DFT results

Measurements on the (110) surface of InAs (F-43m) find an electron affinity of 4.9 eV (single crystal, (110) face, photoelectric threshold minus gap). According to HSE06+D3(BJ), the (110) surface of zinc-blende InAs in F-43m (8.8 Å film) has an electron affinity of 3.9 eV.
According to PBEsol+D3(BJ), a sheet of Sn3TeSe5 (remark: doubtful) has an electron affinity of 5.2 eV.
Experiment gives MgO (rocksalt, Fm-3m) an electron affinity of 0.85 eV (300 K). According to DFT-r2SCAN, a (001) slab of rocksalt MgO (17.0 Å slab) has an electron affinity of 1.2 eV.
At the DFT-r2SCAN level, a (11-20) slab of Zn2BeSSe2 in P3m1 (5.7 Å slab) shows an electron affinity of 3.6 eV.
At the DFT-PBE level, a (110) slab of ordered Ge0.25Si0.75 in Pmn21 (film thickness: 10.4 Å, termination: H) shows an electron affinity of 3.6 eV.
At the PW91 level, a (100) slab of Ga2InN3 in Cmc21 (15.0 Å slab) shows an electron affinity of 4.9 eV.
According to HSE03, the (11-20) surface of In3GaAlP5 in R3m (6.1 Å film) has an electron affinity of 4.6 eV.
At the PBE+D3(BJ) level, a 2D form of ordered Hf0.25Ti0.75NCl in Cmm2 (1L) (remark: doubtful) shows an electron affinity of 5.7 eV.
Experimentally, SnO (P4/nmm) has an electron affinity of 3.8 eV (printed film about 4 nm thick, UPS). According to DFT (LDA), a 2D form of α-SnO (1L) has an electron affinity of 2.5 eV.
According to DFT-HSE06, a 2D form of PtS2 in P-3m1 (2-layer slab) has an electron affinity of 4.6 eV.
As measured, ZrO2 (phase not stated) has an electron affinity of 2.07 eV. According to revPBE, a (100) slab of t-ZrO2 (3.6 Å slab) has an electron affinity of 2.6 eV.
At the PBE0@PBE level, the (100) surface of SnSi2 in I-4m2 (8.2 Å film, hydrogen-capped) shows an electron affinity of 3.0 eV.
At the HSE06@PBE level, a 2D form of Si4H (Br substituted for the outermost H atoms) shows an electron affinity of 4.2 eV.
As measured, GeS (Pnma) has an electron affinity of 4.11 eV (photoemission ionisation energy minus band gap). At the rev-vdW-DF2 level, a 2D form of orthorhombic GeS (1L) shows an electron affinity of 3.5 eV.
At the PBE+D3(BJ) level, a 2D form of ordered Sb2Se1.5Te1.5 in Cm (2-layer slab) (remark: doubtful) shows an electron affinity of 4.9 eV.
At the rev-vdW-DF2 level, a 2D form of SnHfS3Se in Cm (2-layer slab) (remark: doubtful) shows an electron affinity of 6.4 eV.